Computed values

| Formula | Space group | System | Functional | Remark | Theoretical band gap [eV] | measured |
|---|---|---|---|---|---|---|
| fluorite cerium dioxide | - | +2% biaxial strain in (111), no Poisson relaxation | r²SCAN0 | - | 4.44 | unstrained CeO2 (Fm-3m): band gap = 3.2 eV (approximate value) |
| Na6S5O | P3 | +2% uniaxial strain along [1-100] | PW91 | - | 0.96 | - |
| BiP4TaO10 | Pc | - | HSE06@PBE | - | 2.59 | - |
| Ga2PAs | P2_13 | - | HSEsol | - | 0.32 | Ga2PAs (alloy, F-43m): band gap = 2.0 eV (300 K) |
| Zn4S2SeTe | Pmm2 | (010) in-plane biaxial strain of -1% | TPSS | - | 1.29 | - |
| Y2Al5In | I4/mmm | - | DFT (PBEsol) | - | 0.00 | - |
| LaBiFe2O6 | R3 | (0001) in-plane biaxial strain of +2% | DFT-LDA | - | 0.88 | unstrained LaBiFe2O6 (orthorhombic perovskite, Pnma): band gap = 2.17 eV (ceramic, UV-Vis-NIR diffuse reflectance) |
| GeBiSb3Te7 | P3m1 | +1.5% biaxial strain in (0001), no Poisson relaxation | PBE0@PBE | doubtful: the step to a band edge, which was taken from another method's bands, may not hold here | 1.09 | - |
| orthorhombic barium hydride | - | - | PBE0@PBE | - | 4.41 | - |
| trigonal Te | P3121 | - | DFT (PBE) | doubtful: so small a gap may close between the k-points | 0.02 | band gap = 0.32 eV (hexagonal, electrical conductivity) |
| strontium nitride fluoride (Sr2NF) | R-3m | - | HSE06@PBE | - | 2.46 | - |
| CaPbTe2 | P4/mmm | - | revPBE | - | 1.14 | - |
| Mg7ZnO8 | P2/m | +3% biaxial strain in (010), no Poisson relaxation | DFT (PBE) | - | 3.12 | - |
| GaAlSb2 | P3m1 | - | GLLB-SC | - | 0.60 | - |
| Ca2ZnN2 | I4/mmm | -1.2% uniaxial strain along [110] | DFT (PBEsol) | - | 0.70 | unstrained Ca2ZnN2 (crystalline Ca2ZnN2, I4/mmm): band gap = 1.6 eV (powder) |
| Cd2Pb2S3Se | P3m1 | - | PW91 | - | 1.14 | - |
| AgCu2Au | P3m1 | (10-10) in-plane biaxial strain of +1.2% | PW91 | - | 0.00 | - |
| In2AlP2As | P3m1 | - | MS2 | - | 1.09 | - |
| Na6AsPO8 | P23 | under 2.5 GPa pressure | RPBE | - | 4.00 | - |
| zinc-blende ZnS | F-43m | - | HSE06@PBE | - | 3.40 | band gap = 3.6 eV (sphalerite) |
| ScGe2SbS5 | - | sheet, +1% uniaxial strain along a shortest lattice vector | HSE06 hybrid DFT | - | 1.19 | - |
| WMoS2Se2 | P-6m2 | +1.5% biaxial strain in the (0001) plane | PBE+D3(BJ) | - | 0.29 | WMoS2Se2 (alloy, P63/mmc): optical gap = 1.74 eV (nanostructure, UV-Vis absorbance) |
| Ge2BiSbTe5 | P1 | P1 configuration, 44% heteroatomic pairs | DFT-LDA | - | 0.00 | - |
| In2GaAlS6 | P-6m2 | under 1.5 GPa pressure | HSE06@PBE | - | 1.15 | - |
| Rb2Li2TeSe3 | P3m1 | under 0.5 GPa pressure | HSE06@PBE | - | 1.41 | - |
| Ba2PbSnF8 | P4mm | - | HSE06@PBE | - | 4.30 | - |
| BaSb2 | Pa-3 | - | DFT-LDA | - | 0.00 | - |
| Pd3Nb2S8 | Pbam | - | r2SCAN meta-GGA | - | 0.82 | - |
| alpha-PbO2-type stannic oxide | - | -2.25% strain applied along the [100] axis | GW (G0W0@PBE) | - | 2.74 | SnO2 (Pbcn): band gap = 3.74 eV (film, optical transmission) |
| Mg2CdZnS4 | I-42m | (001) in-plane biaxial strain of +2.4% | DFT-LDA | - | 1.94 | - |
| Pb2SnTiO6 | P2_1/c | (001) in-plane biaxial strain of +3% | r2SCAN meta-GGA | - | 1.79 | - |
| In3GaN4 | Pm | (001) in-plane biaxial strain of +1.5% | r2SCAN meta-GGA | doubtful: the gap is so narrow that the bands may be crossed or inverted | 0.13 | - |